Simulation summary

Within GGA-PBE, orthorhombic O9 Re1 W2 in #65 is found to have a V/N of 14.0 A^3/atom.
Co2Pt2VGe in P-6m2 was studied in MACE-MPA-0 (machine-learned potential), where its V/N equals 13.8 A^3/atom.
trigonal cadmium metaarsenate in #162 was studied in GGA-PBE, where its V/N equals 11.7 A^3/atom. In experiments on it, the volume is 10.91 Å³/atom (293 K, diffraction).
tetragonal As1 B2 N1 in #115 (-1.5% uniaxial strain parallel to [001]) was studied in PET-OMat-S (machine-learned potential), where its V/N equals 9.6 A^3/atom.
Within SevenNet-l3i5 (machine-learned potential), L12 NbZn3 in Pm-3m is found to have a V/N of 15.4 A^3/atom. In the lab, it shows a volume of 15.22 Å³/atom (diffraction).
tetragonal Ba1 Ca1 O6 Ti2 in #123 was studied in SevenNet-l3i5 (machine-learned potential), where its V/N equals 12.4 A^3/atom.
Within GGA-PBE, Ru in Fm-3m is found to have a V/N of 14.0 A^3/atom. In the lab, Ru (P63/mmc) shows a volume of 13.57 Å³/atom (diffraction).
rhombohedral As1 Cd1 Cl1 Zn1 in #160 (at 1 GPa) was studied in PET-OMAD-S (machine-learned potential), where its V/N equals 24.7 A^3/atom.
Within rigid-ion Morse (force field), TiSnSi2O8 in Imm2 is found to have a V/N of 9.8 A^3/atom.
Within PET-OMat-S (machine-learned potential), trigonal As1 Ca1 Fe2 P1 in #156 (at 4 GPa) is found to have a V/N of 16.3 A^3/atom.
CdZnS2 in P3m1 (+2.4% biaxial strain in the (10-10) plane) was studied in Stillinger-Weber (force field), where its V/N equals 22.8 A^3/atom.
rhombohedral Fe9 Ta1 W2 in #166 was studied in GGA-PBE, where its V/N equals 11.9 A^3/atom.
orthorhombic Mo2 W5 in #69 was studied in MACE-MPA-0 (machine-learned potential), where its V/N equals 15.9 A^3/atom.
Within GGA-PBEsol, high quartz (silica) is found to have a V/N of 14.0 A^3/atom. As measured, it has a volume of 13.23 Å³/atom (diffraction).
Within Stillinger-Weber (force field), orthorhombic Cd1 S1 Se1 Zn1 in #25 (biaxially strained by -2% in the (001) plane) is found to have a V/N of 23.2 A^3/atom.
beta-silicon nitride (biaxially strained by -1.2% in the (0001) plane) was studied in DFT-LDA, where its V/N equals 10.1 A^3/atom. As measured, unstrained Si3N4 (P63/m) has a volume of 10.40 Å³/atom (295 K, diffraction).
orthorhombic Ta1 W2 in #69 (biaxially strained by -0.75% in the (001) plane) was studied in GGA-PBE, where its V/N equals 16.6 A^3/atom.
orthorhombic C3 N1 Nb2 W2 in #42 was studied in MACE-MPA-0 (machine-learned potential), where its V/N equals 10.8 A^3/atom.
Within PBEsol+D3, trigonal Al2 Ca1 Si2 in #164 is found to have a V/N of 20.3 A^3/atom. As measured, it has a volume of 21.11 Å³/atom (diffraction).
Within GGA-PBE, C15 TaV2 in Fd-3m is found to have a V/N of 15.2 A^3/atom. In the lab, TaV2 (Fd-3m) shows a volume of 15.29 Å³/atom (diffraction).
cubic Cd1 Ga4 O8 Zn1 in #216 (at 10 GPa) was studied in GFN1-xTB (tight binding) (remark: doubtful: the cell isn't fully relaxed), where its V/N equals 10.7 A^3/atom.
Within r2SCAN+rVV10, hexagonal Br1 N2 Sc1 V2 in #187 (+4.5% uniaxial strain parallel to [11̄00]) is found to have a V/N of 13.4 A^3/atom.
Within GGA-PBE, trigonal C1 N1 Nb1 V1 in #156 (biaxially strained by +3% in the (112̄0) plane) is found to have a V/N of 10.3 A^3/atom.
Within PET-OMat-S (machine-learned potential), orthorhombic S1 Se1 Sn2 in #25 is found to have a V/N of 26.8 A^3/atom.
Within SevenNet-l3i5 (machine-learned potential), tetragonal Ba1 Ca1 Nb2 O6 in #123 is found to have a V/N of 13.8 A^3/atom.
Within PBE+U, tetragonal Fe3 O8 Sr2 Y1 in #123 is found to have a V/N of 12.8 A^3/atom. In the lab, Fe3 O8 Sr2 Y1 (P4/mmm) shows a volume of 12.52 Å³/atom (diffraction).
cubic Al1 Ni2 W1 in #225 was studied in GGA-PBE, where its V/N equals 12.9 A^3/atom.
tetragonal Cs1 K1 N2 Sn1 in #115 was studied in GGA-PBEsol, where its V/N equals 25.5 A^3/atom.
Within Stillinger-Weber (force field), orthorhombic Cd4 Hg1 Se2 Te3 in #44 is found to have a V/N of 31.3 A^3/atom.
Within MACE-MPA-0+D3(BJ) (machine-learned potential), tetragonal Se1 Te1 Zn2 in #115 is found to have a V/N of 25.6 A^3/atom.
trigonal Ag1 F6 Ge1 Rb1 in #156 (-0.8% uniaxial strain parallel to [0001]) was studied in PET-OMAD-S+D3(BJ) (machine-learned potential), where its V/N equals 14.2 A^3/atom.
Within RPBE, cubic O6 Pb1 Sr1 Ti2 in #225 is found to have a V/N of 12.7 A^3/atom.